When cesium gallium telluride (CsGaTe2) (Ama2) ([100]–[001] shear strain: +0.75%) is calculated with PET-MAD-S 1.6 (machine-learned potential), the strain energy Es is 0.027 meV/atom and the σ_shear is 0.021 GPa.
When indium gallium arsenide (InGa4As5) (Cm) is calculated with MACE-MPA-0 (machine-learned potential), the formation energy is -0.32 eV per atom.
We ran optPBE-vdW on the Zr-Mn-Ga-Sn compound ZrMn6GaSn5 (P-6m2) (in the ZrMn6GaPb5 lattice) and found that its total magnetic moment per atom is 1.05 Bohr magnetons per atom.
We ran HSE on the Nb-Ta-Co-Ir compound NbTaCo3Ir (R3m) (remark: doubtful) and found that its volume is 14.1 Å³/atom.
When PtPd2Cu6 (C2/m) is calculated with HSE12, the mean density of states in a window of roughly ±0.2 eV centred on EF is 0.198 states/eV per atom.
We ran LDA on 1T-VTe2 ((0001)-plane biaxial strain: +1.5%) and found that its mean density of states in a window of roughly ±0.2 eV centred on EF is 0.869 states/eV per atom, its mean magnitude of the group velocity on the Fermi surface is 2.907 10⁵ m/s, its spin polarization near the Fermi level is -0.02 % and its largest single-site spin moment (m_max) is 0.168 μB.
When the Nb-Cu compound NbCu7 (Fm-3m) ((001)-plane biaxial strain: -1.6%) is calculated with SevenNet-0 (machine-learned potential), the volume is 13.0 Å³/atom.
When MoB3 (R-3m) is calculated with SevenNet-0 (machine-learned potential), the volume is 9.2 Å³/atom.
When BaAu4Bi4 (I4/m) is calculated with r²SCAN, the lowest zone-center optical phonon frequency (negative if imaginary) is 14.83 cm^-1.
We ran GGA-PBEsol on barium titanium bismuth selenide (Ba2TiBiSe6) (R-3) (in the Sr2TiBiSe6 lattice) and found that its calculated band gap Eg is 0.00 eV.
We ran r²SCAN on aluminum zirconium titanium oxide (Al4ZrTi2O12) (R-3) (-1.5% strain applied along the [11-20] axis) (remark: doubtful) and found that its harmonic mean of the directional hole effective masses is 1.955 m0.
We ran GW (G0W0 from r2SCAN) on wolframite-type NiMoO4 ((001)-plane biaxial strain: -3%) and found that its calculated band gap Eg is 2.25 eV. When unstrained NiMoO4 (P2/c) is measured, the band gap is 1.7 eV (polycrystal, 295 K, optical reflectance edge).
We ran WC on CsCl-type CaO (under 6 GPa pressure) and found that its calculated band gap Eg is 2.68 eV. When CaO (Fm-3m) at ambient pressure is measured, the band gap is 6.9 eV (direct, from optical data).
When S1 Se1 (P1) (under 1.5 GPa pressure) is calculated with HSE06+D3, the calculated direct gap Eg,dir is 2.728 eV.
We ran GGA-PBEsol on the Nb-Ir-Co compound Nb6IrCo (I4/mmm) (in the V6IrCo lattice) and found that its mean distance to the closest neighbouring atom is 2.535 Å and its average distance from the Nb site to the atoms in its nearest-neighbour shell is 2.676 Å.
We ran r²SCAN on C4 Hf1 Nb1 Ta1 W1 (Cm) (-1% strain applied along the [001] axis) and found that its longest Ta bond length in the first coordination shell is 2.246 Å and its mean transverse normal strain is 0.238 %.
When As1 Bi1 Cd2 Rb2 (P4mm) is calculated with GGA-PBEsol (remark: without LO-TO splitting), the highest-frequency Γ mode without LO–TO splitting is 152 cm^-1.
When Ca1 Fe1 Ge1 O6 Sr1 (I-4m2) is calculated with PBEsol+SOC, the total magnetic moment per atom is 0.35 Bohr magnetons per atom.
We ran HSE on the Ta-Fe compound Ta4Fe3 (P6/mmm) and found that its calculated band gap Eg is 0.00 eV.
When La2Ti2O7 (C2/m) is calculated with MACE-MPA-0 (machine-learned potential), the Hill-averaged shear modulus GH is 25.91 GPa, the Hill-averaged Young's modulus is 71.29 GPa, the Poisson's ratio (Hill) is 0.376, the longitudinal acoustic velocity (polycrystalline average) is 5.485 km s⁻¹, the transverse acoustic velocity vT in polycrystalline form is 2.447 km s⁻¹ and the Debye temperature from elastic constants is 320.1 K.
When CoRuAl6 (R3m) is calculated with SevenNet-0 (machine-learned potential) (remark: without LO-TO splitting), the highest-frequency Γ mode without LO–TO splitting is 406 cm^-1.
When magnesium cadmium sulfide (Mg3Cd5S8) (R3m) is calculated with MACE-MPA-0 (machine-learned potential), the volume is 25.1 Å³/atom.
When the Ta-Cu compound TaCu5 (C2/m) is calculated with PET-OMat-S (machine-learned potential), the Hill-averaged shear modulus GH is 43.06 GPa, the Hill-averaged Young's modulus is 117.7 GPa, the Poisson's ratio (Hill) is 0.367, the longitudinal acoustic velocity (polycrystalline average) is 4.393 km s⁻¹, the transverse acoustic velocity vT in polycrystalline form is 2.016 km s⁻¹ and the Debye temperature from elastic constants is 287.4 K.
When the Ag-Au-In compound Ag3AuIn8 (I4/m) is calculated with r²SCAN, the formation energy is -0.08 eV per atom.
We ran HSE06+D3 on HgBr (I4/mmm) (on the lattice of HgCl) and found that its calculated band gap Eg is 2.67 eV.
When lanthanum titanium nickel germanide (LaTiNi2Ge2) (P-3m1) ((0001)-plane biaxial strain: +3%) is calculated with SCAN, the mean density of states in a window of roughly ±0.2 eV centred on EF is 0.662 states/eV per atom.
When magnesium tantalum oxide (Mg2Ta2O7) (C2/m) (-1.5% strain applied along the [100] axis) is calculated with GAM, the electron band mass is 1.94 m0.
When Cd10 S1 Se1 Te8 (C2/m) is calculated with GGA-PBEsol, the mean density of states in a window of roughly ±0.4 eV centred on EF is 0.361 states/eV per atom.
We ran PET-MAD-S 1.6+D3(BJ) (machine-learned potential) on niobium vanadium sulfide (Nb3VS10) (Pm) (remark: without LO-TO splitting) and found that its highest-frequency Γ mode without LO–TO splitting is 603 cm^-1.
When the Ir-Pd compound Ir5Pd (Pm) (under 4 GPa pressure) is calculated with SG4, the volume is 14.0 Å³/atom.
We ran r²SCAN on the Ti-Ru-Ni-Ga compound TiRuNi3Ga3 (Amm2) and found that its volume is 12.7 Å³/atom.
We ran GGA-PBEsol on silver zinc aluminum telluride (AgZn2AlTe4) (I-42m) and found that its formation energy is -0.35 eV per atom.